Computed values

rev-vdW-DF2 gives L21 Ni2MnIn a volume per atom of 14 Å3/atom. Measurements on it find a volume of 13.96 Å³/atom (diffraction). r2SCAN+D3 predicts that 1:2 ordered perovskite barium magnesium tantalate has a volume per atom of 14 Å3/atom. In the lab, it shows a volume of 13.65 Å³/atom (diffraction).